Calculations on an atomically thin sheet of HfSnTe₄ with r²SCAN yield a work function of 5.30 eV.
Calculations on the (001) facet of rock-salt lithium chloride in Fm3̄m, no. 225 (film 15.4 angstroms in thickness) with HSE06@PBE yield a computed smallest direct gap of 7.143 eV. In experiments on bulk LiCl (rock salt, Fm-3m), the band gap is 9.4 eV (mostly low-temperature values).
With GGA-PBEsol, we obtain for an atomically thin sheet of molybdenum ditelluride an ionization energy of 4.96 eV.
Calculations on BiKMg in P4/nmm, no. 129 with r²SCAN yield a lattice constant a of 4.897 Å and a lattice constant c of 8.389 Å. In experiments on BiKMg (P4/nmm), a = 4.881, c = 8.377 Å (295 K, powder X-ray diffraction).
With GGA-PBEsol, we obtain for Mo₂Re in Fmmm, no. 69 a lattice constant a of 3.103 Å, a lattice constant b of 4.410 Å, a lattice constant c of 13.24 Å, a density of 13.87 g/cm³, a mean distance to the nearest neighbour of 2.690 Å and a shortest distance between two atoms of 2.690 Å.
With GGA-PBEsol, we obtain for Ge-site Al (Al(Ge)) in sodium germanate in Cm, no. 8 (substitution level 1/6) a net spin moment of the cell of 0.998 μB and a largest spin moment on one atom of 0.335 μB.
With r²SCAN, we obtain for Na substituting for Pb (site 3 of 3) in Pb6SeTe5 in P-3m1 (1 in 18) a computed widest gap near the Fermi level of 1.106 eV and a computed gap between filled and empty levels of 0.000 eV.
With r2SCAN+D3(BJ)-ATM, we obtain for the (001) facet of rock-salt hafnium mononitride in Fm3̄m, no. 225 (film 4.5 angstroms in thickness) a surface energy of 1.86 J/m².